Benchmark for HfCuSn (P63mc)

Lattice constant a
- calculated, r2SCAN meta-GGA: 4.446 Å
- lab: 4.437 Å (polycrystal, powder X-ray diffraction)

Lattice constant c
- calculated, r2SCAN meta-GGA: 6.431 Å
- lab: 6.387 Å (polycrystal, powder X-ray diffraction)